DFT results

Formula  Symmetry  System  observed  Theory  Remark  V/N [Å3/atom]
C15 LaNi2  Fd-3m  -  volume 16.56 Å³/atom (diffraction)  r2SCAN  -  16
tetragonal Pt2NiAl  P4/mmm, no. 123  -  -  r2SCAN  -  13
monoclinic Cs2KCo3Se6  C2/m, no. 12  -  -  PBEsol+U  -  22
PtPbPO6  P312  -  -  optB88-vdW  -  13
NiAs-type niobium(II) sulfide  P6_3/mmc, no. 194  -1% axial strain in the [1-100] direction  unstrained NbS (P63/mmc): volume 15.42 Å³/atom (diffraction)  r2SCAN+SOC  -  16
trigonal ZrNb2MoS8  P3m1, no. 156  -  -  optPBE-vdW  doubtful  21
InGa3PSb3  P3m1  -1% uniaxial strain along [1-100]  -  r2SCAN+rVV10  -  28
tetragonal CaAlIn  I4/mmm, no. 139  -  -  rMS-RPBEl  -  26
AlInB2PAs3  Cm  -  -  HSE06  -  18
LaCuSb  P63/mmc  -  -  r2SCAN+rVV10  -  24
cubic Ca2Sc6O  Fm-3m, no. 225  -  -  r2SCAN  -  24
delafossite copper(I) gallium oxide  -  -0.8% axial strain in the [0001] direction  unstrained CuGaO2 (R-3m): volume 11.32 Å³/atom (diffraction)  MACE-MPA-0 (machine-learned potential)  -  11